Simulation summary

orthorhombic CdZn2S2Se (C222), +1% biaxial strain in the (001) plane | PBEsol | cell volume per atom 19.9 A^3/atom
orthorhombic ordered Mg0.25Cd0.75Se0.25Te0.25S0.5 (Amm2) | PBEsol | cell volume per atom 27.4 A^3/atom
YCo (P21/m) | r2SCAN | cell volume per atom 20.1 A^3/atom
beta-gallium sesquiselenide, -0.8% biaxial strain in the (001) plane | LDA | cell volume per atom 23.6 A^3/atom; vs expt.: unstrained Ga2Se3 (Cc): volume 24.56 Å³/atom (diffraction)
L12 FeCu3 (Pm-3m) | WC (remark: not the ground state) | cell volume per atom 11.5 A^3/atom
TlInS (P3m1) | SCAN+rVV10 | cell volume per atom 27.2 A^3/atom
W4Rh (I4/mmm) | BEEF-vdW | cell volume per atom 16.0 A^3/atom
AuZn5 (P-62m), at 2.5 GPa | PET-OMAD-S (machine-learned potential) | cell volume per atom 13.9 A^3/atom
orthorhombic Ti2GaP (Cmcm) | PET-OMat-S (machine-learned potential) | cell volume per atom 16.1 A^3/atom
orthorhombic ordered Hg0.5Zn0.5Se (Pmc21) | MACE-MPA-0 (machine-learned potential) | cell volume per atom 27.1 A^3/atom
tetragonal RbCsMgBrCl3 (I4mm), +2% biaxial strain in the (001) plane | HSE06 | cell volume per atom 32.9 A^3/atom
monoclinic ordered In0.25Ga0.75As0.25Sb0.75 (Cm) | PBEsol | cell volume per atom 22.7 A^3/atom
Y2ZrTaAs2 (Immm) | PET-OMat-S (machine-learned potential) | cell volume per atom 21.4 A^3/atom
orthorhombic NaBiHf2O6 (Imm2), -2% uniaxial strain along [001] | MACE-MPA-0 (machine-learned potential) | cell volume per atom 13.4 A^3/atom
TaTe2H (R3m) | HSE06+D3 | cell volume per atom 20.1 A^3/atom
tetragonal PdNiCuSi (I-4m2) | HSE06 | cell volume per atom 12.1 A^3/atom